At the PBEsol on HSE06 geometries level, Li on Zn's site next to N on O's site in InGaZnO4 [P2/m] (Ga and Zn ordered in rows, charge +3, spin 1/2, on the O site with 2 Ga and 2 Zn at a mean 1.99 Å, about C1 symmetry, nucleus: In with 6 O at 2.08 to 2.24 Å, 3.05 Å from the atom with the most spin) (remark: the isotropic part lacks core polarization) shows an isotropic ¹¹⁵In hyperfine coupling a of 61.1 MHz and an axial ¹¹⁵In hyperfine coupling b (A∥ = a + 2b) of 4.66 MHz. At the scalar-relativistic ωB97M-V level, the isolated neutral Na–Cs diatomic system (lowest-energy electronic solution found, vs. two non-interacting atoms) (remark: not checked against measurements) shows an interaction energy (1.2 Å apart) of 52.94 eV, an interaction energy (1.3 Å apart) of 38.32 eV, an interaction energy (1.4 Å apart) of 28.01 eV, an interaction energy (1.5 Å apart) of 20.48 eV, an interaction energy (1.6 Å apart) of 14.92 eV and an interaction energy (1.8 Å apart) of 7.864 eV. At the r²SCAN level, the C_O–Ge_In center in bixbyite indium(III) oxide (charge +3, C1 symmetry, local vibrational mode: the highest of 4, mainly a stretch of O-C) (remark: its lab check passed, but had no case like this) shows an isotope shift of the harmonic wavenumber (¹³C in place of ¹²C at the defect's C) of -36.2 cm-1 and an isotope shift of the harmonic wavenumber (¹⁸O in place of ¹⁶O at an O 1.28 Å from the defect's C) of -24.5 cm-1. At the r²SCAN level, interstitial H near the interface of Hf0.5Zr0.5O2/SiO2 on Si(001) (0.3 Å into the amorphous SiO2 from interface 4, the lower (001) face of Si against SiO2, bonded to 1 O at charge +1, bonded to 1 Si at charge -1) (remark: one site in one model; shallow levels aren't counted; its depth differs with its charge) shows a stable charge with the Fermi level at the VBM of Si of 1 e and a stable charge with the Fermi level at the CBM of Si of -1 e. At the ωB97M-V//ωB97X-D3(BJ) level, the gas-phase ion-pair formation e⁻ + AlH3(SMe2) → AlH2(SMe2)⁺ + H⁻ + e⁻ (remark: not checked against measurements) shows a thermochemical threshold energy at 0 K of 8.35 eV. At the optB88-vdW//rev-vdW-DF2 level, the NO/ScSi(010) adlayer (Sc/Si-terminated substrate, cell axes c < a < b) (periodic surface cell of 1.16 square nanometres) (remark: not checked against measurements; the surface itself rearranges; at best metastable in rev-vdW-DF2; the program warned about an electronic state) shows a mean adsorption energy per adsorbate (negative if bound) (6.9 per nm²) of -3.59 eV. According to PBEsol, SrAg2Si2 [I4/mmm, no. 139] has a lattice constant a of 4.3354 Å and a lattice constant c of 10.3898 Å. Experimentally, it has a = 4.383, c = 10.464 Å (X-ray powder diffraction). According to RPBE//rev-vdW-DF2, PF on the (111) surface of rhodium (remark: the same calculation in rev-vdW-DF2 missed its lab check) has a formation energy (against HF(g), PH3(g) and H2(g)) of -2.00 eV. According to r2SCAN+rVV10, B1-phase Al0.83Sc0.17N with La occupying 2.08% of cation sites (fully relaxed, single Al39Sc8LaN48 SQS) has a mean Bader charge of Al of 2.53 e, a mean Bader charge of Sc of 1.89 e, a mean Bader charge of La of 1.74 e and a mean Bader charge of N of -2.41 e. According to r2SCAN on r2SCAN+rVV10 geometries, an unsupported (010) nanosheet comprising 6 cationic layers of orthorhombic Pca21-Hf0.5Zr0.5O2 (c is the polar axis, cation planes alternate between Hf and Zr, in-plane strain -3% (biaxial), nothing adsorbed) (remark: not checked against measurements) has a surface energy (mean of both faces, relative to the equally strained crystal) of 1.94 J/m², an energy relative to the bulk monoclinic (P21/c) phase without strain of 653.4 meV per cation, an energy of the equally strained crystal that it was cut from relative to the bulk monoclinic (P21/c) phase without strain of 149.3 meV per cation and a magnitude of the difference between its faces' vacuum levels of 0.00 eV. According to transition-state theory on r2SCAN-D4//PBE0-D3(BJ) with Lindemann falloff, the gas-phase reaction Rh(acac)(cod) → Rh(CH3)(cod) + CH3C(O)CHCO (acac: acetylacetonate, cod: 1,5-cyclooctadiene) (remark: the same calculation in ωB97M-V missed its lab check on main-group rates; the saddle lies below the separated products; a bond opens before this saddle, over an unknown barrier) has a log10 of an upper bound on the rate constant in s⁻¹ (300 °C, in 100 Pa of N2) of -6.1. According to scalar-relativistic r2SCAN, the isolated neutral Ru–Pb diatomic system (lowest state found, V(r)/(Z_1Z_2e²/4πε_0r)) (remark: not checked against measurements; lacks spin-orbit coupling, which matters here) has a screening function (1.8 Å apart) of 0.000267, a screening function (2 Å apart) of 4.08e-05, a screening function (2.2 Å apart) of -6.84e-05 and a screening function (2.4 Å apart) of -0.000114. According to HSE06 on r2SCAN geometries, an O atom (bonded to 2 In and 2 Zn; to 2 In and 1 Zn without the defect; 3.43 Å from the defect) at interstitial H (charge -1; as a hydroxyl; nearest metals Zn at 2.1 Å, In at 2.4 Å, Zn at 2.5 Å, Zn at 2.6 Å and Zn at 2.9 Å) in amorphous phase of In-Ga-Zn-O with 5:1:6 cation stoichiometry (remark: such values missed their lab check; a learned potential made the glass; the structure isn't a minimum in HSE06; it may ionize in a larger cell; metals trap two of the electrons, and in HSE06 such forms are almost never as stable as charge +1; includes a lasting rearrangement of the glass) has a quadrupole coupling C_Q of ¹⁷O of -1.83 MHz. According to r2SCAN+rVV10, the reaction OH* + EtSH → SEt* + H2O (surface group's replacement) on OH-terminated anatase TiO2(001) with 4.7 terminal OH groups per nm² (1.28 nm² simulation cell) has a H-O distance at the transition state (a bond that the reaction forms) of 1.31 Å, a Ti-S distance at the transition state (a bond that the reaction forms) of 2.49 Å, a S-H distance at the transition state (a bond that the reaction breaks) of 1.56 Å, a Ti-O distance at the transition state (a bond that the reaction breaks) of 2.41 Å and a lower bound on the transition state's imaginary frequency of 745 cm-1. According to optB88-vdW//rev-vdW-DF2, the bond-breaking step that turns adsorbed SiClCH3 into adsorbed SiCH3 plus chlorine adatom on Ni/Si-terminated NiSi(111) (remark: not checked against measurements) has a reaction energy (each species adsorbed separately) of -0.74 eV. At the harmonic transition-state theory on r2SCAN+rVV10//rev-vdW-DF2 level, the reaction Ta(C2H4)Cl4* → TaCl4* + C2H4* on Al-terminated Al3Ta(110) (remark: the same calculation in rev-vdW-DF2 missed its lab check on barriers; the program warned about an electronic state) shows a log10 of the backward rate constant in s⁻¹ (300 °C, per site at unit coverages) of 4.0.